Simulation summary

Crystal	Space group	Case	Theory	Remark	Result	lab value
galena (PbS)	-	(001) biaxial strain, ε = +0.5%	DFT-PBE	-	calculated bandgap energy 0.53 eV	unstrained PbS (Fm-3m): band gap = 0.41 eV (powder, diffuse reflectance)
InGaS2	P3m1	-	r2SCAN+D3(BJ)	-	formation energy from the elements -0.75 eV atom⁻¹	-
SrCu2As2	P-3m1	-	rSCAN	-	electronic density of states near the Fermi level (within about 0.2 eV) 0.666 states/eV per atom	-
SiZr2TiO8	I-4	-	DFT-r2SCAN	doubtful: it includes the strain energy of another functional's geometry	formation energy from the elements -3.48 eV atom⁻¹	-
Pb2HfTiO6	Pmm2	(001) biaxial strain, ε = -0.5%	DFT-PBEsol	without LO-TO splitting	top zone-centre optical mode 730 1/cm	-
SbNbSe4	P-6m2	-	DFT-PBEsol	-	electronic density of states near the Fermi level (within about 0.2 eV) 0.792 states/eV per atom	-
theta-Al2O3	-	external pressure of 10 GPa	DFT-PBEsol	-	lattice parameter a 11.56 Å; unit-cell edge length b 2.889 Å; lattice parameter c 5.606 Å; calculated density 3.733 g/cc; average nearest-neighbor distance 1.776 Å; min. O–1NN distance 1.752 Å	Al2O3 (C2/m): a = 11.86, c = 5.63 Å (powder, X-ray diffraction, on the paper's own axes); Al2O3 (θ, monoclinic, C2/m) at ambient pressure: density = 3.56 g/cm³
HfN	P63/mmc	-	DFT-PBE	-	elastic modulus C33 531.5 GPa; elastic modulus C44 108.8 GPa; polycrystalline Poisson's ratio ν (Hill average) 0.252; polycrystalline longitudinal sound velocity 5.798 km/s; speed of sound (shear waves, polycrystal) 3.337 km/s; elastic Debye temperature θ_D 484.2 K	HfN (NaCl type, Fm-3m): Debye temperature = 291 K (298 K, diffraction, X-ray Debye-Waller factors); HfN (cubic, Fm-3m): Poisson's ratio = 0.25
Pd4Ni2Ge3	Amm2	-	DFT-PBEsol	-	formation energy from the elements -0.43 eV atom⁻¹	-
FeCoPtNi	Pmmm	(001) biaxial strain, ε = -1.6%	DFT-PBE	-	maximum distance from Pt to its first-shell neighbors 2.617 Å; perpendicular strain ε_⊥ along the (001) normal 1.601 %	-
Hg5Se4Te	I-4m2	-1% uniaxial strain along [001]	DFT-PBEsol	-	V/N 30.0 Å^3/atom	-
Al2PAs	Cm	-	PBE+D4	-	V/N 21.5 Å^3/atom	-
LiZn	R-3m	-	DFT (LDA)	-	V/N 13.5 Å^3/atom	LiZn (Fd-3m): volume = 15.14 Å³/atom (diffraction)
Hf3SiO8	I-42m	-	DFT-PBEsol	-	calculated density 9.229 g/cc; average nearest-neighbor distance 1.879 Å; lattice parameter a 4.912 Å; lattice parameter c 10.31 Å; avg. NN distance at the Si site (4 neighbors) 1.673 Å	-
Ga5AlN6	R3	(0001) biaxial strain, ε = -2.4%	DFT-r2SCAN	-	V/N 10.8 Å^3/atom	-
Ba2ZrSnO6	P4/mmm	-	DFT-r2SCAN	-	V/N 14.5 Å^3/atom	-
Ni2GeSi	Pmm2	+1.6% uniaxial strain along [001]	DFT-PBEsol	-	maximum distance from Ni to its first-shell neighbors 2.705 Å; average lateral strain -0.470 %	-
WCrP2Cl2	P-6m2	-	rev-vdW-DF2	-	electronic density of states near the Fermi level (within about 0.2 eV) 0.830 states/eV per atom	-
CdZnO2	R3m	-	DFT-PBEsol	-	calculated density 6.257 g/cc; average nearest-neighbor distance 2.018 Å; lattice parameter a 3.366 Å; lattice parameter c 17.02 Å; avg. NN distance at the Cd site (4 neighbors) 2.171 Å	-
TaRhCo2	P4/mmm	-	DFT-PBE	-	V/N 13.0 Å^3/atom	-
CsSrCl3	P1	applied [100]–[010] shear of +2.25%	HSE06@PBE	-	calculated bandgap energy 6.27 eV	-
Cu3Cl2Br	I4/mmm	-	PET-OMAD-S (machine-learned potential)	-	formation energy from the elements -0.21 eV atom⁻¹	-
WMoO6	Amm2	at 3 GPa	DFT-PBE	doubtful	directionally averaged hole effective mass (harmonic mean) 1.776 mₑ	-
InGaAsN	I212121	-	DFT-PBE	-	density of states at the Fermi energy 0.007 states/eV per atom	-
Na2CdPbO4	I-4m2	external pressure of 3 GPa	DFT-PBEsol	-	elastic modulus C33 128.9 GPa; elastic modulus C44 51.91 GPa	-
Sn3Si3C4Ge2	P3m1	-	rev-vdW-DF2	-	formation energy from the elements 0.42 eV atom⁻¹	-
GdPtTl	Pnma	-	PBE+U	-	lattice parameter a 7.234 Å; unit-cell edge length b 4.491 Å; lattice parameter c 8.667 Å	-
Pb3ZrTi2O9	Cm	-	DFT-PBEsol	-	frequency of the lowest Γ-point optical mode (negative values denote imaginary frequencies) 29.39 1/cm	-
B4 ZnO	-	(0001) biaxial strain, ε = -1.5%	Tersoff (force field)	without LO-TO splitting	top zone-centre optical mode 677 1/cm	unstrained ZnO (P63mc): highest zone-centre phonon = 551.7 cm⁻¹ (single crystal, 10 K, inelastic neutron scattering)
MgWO4	I41/amd	-	DFT-r2SCAN	-	calculated smallest direct gap 4.961 eV	MgWO4 (wolframite, P2/c): band gap = 4.06 eV (direct, optical absorption)
PAsO4	Pnma	(001) plane strained biaxially by -2.4%, remaining dimensions unchanged	PBE+D3(BJ)	without LO-TO splitting	top zone-centre optical mode 1214 1/cm	-
rock-salt InTe	-	-	PBE+D3	-	V/N 30.4 Å^3/atom	volume = 29.22 Å³/atom (diffraction)